Simulation summary

PBE predicts that MnCoTe (F-43m) has an enthalpy of formation of -0.1 eV per atom.
LDA predicts that BaCaHfTiO$_6$ (I-4) (P = 2.5 GPa) has a cell volume per atom of 12 Å³ per atom.
PBE gives Sc$_2$GaN$_3$ (I4/mmm) a D$_{calc}$ of 5.045 g/cm³, a nearest-neighbor distance averaged over all atoms of 2.175 Å, an a of 3.160 Å, a length of lattice vector c of 13.29 Å and a mean bond length between the Ga site and its 6 nearest neighbours of 2.217 Å.
PBEsol predicts that IrCo (R-3m) (-2.4% (11-20) biaxial strain, out-of-plane dimension fixed) has a net spin moment of 0.0 μB per atom.
PBEsol predicts that MgCdTe2 (I-42d) has an a of 6.460 Å, a length of lattice vector c of 12.95 Å, a D$_{calc}$ of 4.815 g/cm³ and a nearest-neighbor distance averaged over all atoms of 2.793 Å.
RPBE gives lanthanum yttriate (P-3m1) a calculated E$_g$^dir of 3.732 eV.
HSE06@PBE gives ordered W$_{0.25}$Mo$_{0.75}$Te$_2$ (Pmm2) (+2% (010) biaxial strain, out-of-plane dimension fixed) a calculated band gap E$_g$ of 1.0 eV.
PET-OMAD-S (machine-learned potential) gives ordered Sc$_{0.75}$Al$_{0.25}$N (R-3m) (-2% [11-20] uniaxial strain) a strain energy per atom of 5.207 meV/atom and a uniaxial normal stress (compression negative) of -8.109 GPa.
PBE predicts that Li$_6$Hf$_2$O$_7$ (C2/c) (-3% biaxial strain parallel to (001)) has a hole effective mass (harmonic mean over directions) of 1.201 m0, a strain energy per atom of 17.24 meV/atom and an average in-plane stress (σ$_{xx}$ + σ$_{yy}$)/2 (tensile > 0) of -8.782 GPa.
PBE+SOC gives hexagonal yttrium sesquioxide (P-3m1) (P = 10 GPa) a hole effective mass (harmonic mean over directions) of 0.886 m0.
PBEsol predicts that BaSrHf2O6 (P4/mmm) (-1% uniaxial strain along [001]) has a cell volume per atom of 14 Å³ per atom.
LAK gives PdNiGe2 (Pmn21) (-1.6% biaxial strain in the (010) plane) a N(E) within ~0.2 eV of E$_F$ of 0.279 states/eV per atom, a strain energy per atom of 3.637 meV/atom and an average in-plane stress (σ$_{xx}$ + σ$_{yy}$)/2 (tensile > 0) of -2.224 GPa.
PBE gives Hg$_4$S$_2$SeTe (P3m1) (-3% biaxial strain parallel to (11-20)) an a of 4.345 Å, a length of lattice vector c of 28.06 Å, a D$_{calc}$ of 7.530 g/cm³, a nearest-neighbor distance averaged over all atoms of 2.620 Å, a shortest S–neighbor distance in the first coordination shell of 2.556 Å and a longest S–neighbour distance in the first coordination sphere of 2.675 Å.
PBE predicts that ZrSi$_2$O$_6$ (C2) has a hole effective mass (harmonic mean over directions) of 3.630 m0.
HSEsol gives cubic strontium zirconium trioxide (Pm-3m) (P = 5 GPa) a calculated band gap E$_g$ of 4.8 eV.
SevenNet-0 (machine-learned potential) gives trigonal Cd2AsBr (No. 156) a G$_{VRH}$ of 4.87 GPa, a Young's modulus E in the Hill approximation of 13.13 GPa, an elastic tensor component C$_{11}$ of 43.16 GPa, an elastic tensor component C$_{12}$ of 27.68 GPa, an elastic tensor component C$_{13}$ of 4.09 GPa and an elastic tensor component C$_{33}$ of 11.07 GPa.
LDA gives TaNb$_2$N$_3$ (P-6m2) (+1.5% biaxial strain parallel to (0001)) a calculated band gap E$_g$ of 0.0 eV.
TPSS predicts that Sr$_2$PbTi$_3$O$_9$ (P4/mmm) (P = 4 GPa) has a calculated band gap E$_g$ of 2.0 eV.
PBE gives VSiC$_2$ (P3m1) a cell volume per atom of 11 Å³ per atom.
GLLB-SC predicts that ZnTe (P63mc) (-2% biaxial strain in the (0001) plane) has a calculated E$_g$^dir of 2.118 eV. Experiment gives unstrained ZnTe (F-43m) a band gap of 2.26 eV (298 K).
r2SCAN+rVV10+SOC gives Ti$_6$BC$_3$ (Amm2) (in the unit cell of Mo$_6$BC$_3$) a calculated band gap E$_g$ of 0.0 eV.
r2SCAN+D3(BJ) predicts that orthorhombic silicon(IV) selenide (-1.5% biaxial strain parallel to (001)) has a longest Si–neighbour distance in the first coordination sphere of 2.280 Å and a (001) out-of-plane strain of 0.061 %.
MACE-MPA-0 (machine-learned potential) predicts that AlB2-type VB2 (P6/mmm) has a cell volume per atom of 8 Å³ per atom. When VB2 (P6/mmm) is measured, the volume is 7.93 Å³/atom (295 K, diffraction).
PBEsol gives AsPN$_2$I$_4$ (Cm) a calculated band gap E$_g$ of 1.2 eV.
MACE-MPA-0 (machine-learned potential) gives ordered Sn$_{0.5}$Ge$_{0.5}$ (Fmmm) (+4.5% biaxial strain parallel to (001)) a strain energy per atom of 12.65 meV/atom and an average in-plane stress (σ$_{xx}$ + σ$_{yy}$)/2 (tensile > 0) of 1.804 GPa.
PBEsol predicts that GaAl$_2$N$_3$ (Immm) (-0.8% [100] uniaxial strain) has a hole effective mass (harmonic mean over directions) of 0.703 m0, a strain energy per atom of 0.895 meV/atom and a uniaxial normal stress (compression negative) of -4.015 GPa.
PBEsol predicts that LiSr$_2$Ge$_3$ (Pnnm) (-2% [010] uniaxial strain) has an a of 11.06 Å, a b-axis lattice constant of 11.50 Å, a length of lattice vector c of 4.576 Å, a D$_{calc}$ of 4.567 g/cm³, a nearest-neighbor distance averaged over all atoms of 2.763 Å and a shortest Li–neighbor distance in the first coordination shell of 2.771 Å.
PET-MAD-S 1.6 (machine-learned potential) predicts that YFe$_2$Si$_2$ (I4/mmm) has an elastic tensor component C$_{44}$ of 74.94 GPa, a ν$_H$ of 0.266, a longitudinal wave velocity of the polycrystalline aggregate of 6.326 km/s, an isotropic aggregate V$_S$ of 3.574 km/s and a Debye temperature (elastic) of 482.7 K.
r²SCAN predicts that InGaO$_3$ (R-3) (-0.5% biaxial strain parallel to (0001)) has a hole effective mass (harmonic mean over directions) of 1.755 m0, a strain energy per atom of 0.769 meV/atom and an average in-plane stress (σ$_{xx}$ + σ$_{yy}$)/2 (tensile > 0) of -1.999 GPa.
PBE+D3(BJ) gives Cu2InGaO4 (P-3m1) (+2.4% biaxial strain in the (10-10) plane) a cell volume per atom of 13 Å³ per atom.
HSE06@PBE predicts that ordered Cd$_{0.5}$Zn$_{0.5}$S (P-4m2) has a calculated band gap E$_g$ of 2.3 eV.
PBEsol gives InScZnO$_4$ (R3m) (+3% [1-100] uniaxial strain) a ⟨ε$_⊥$⟩ of -1.061 %.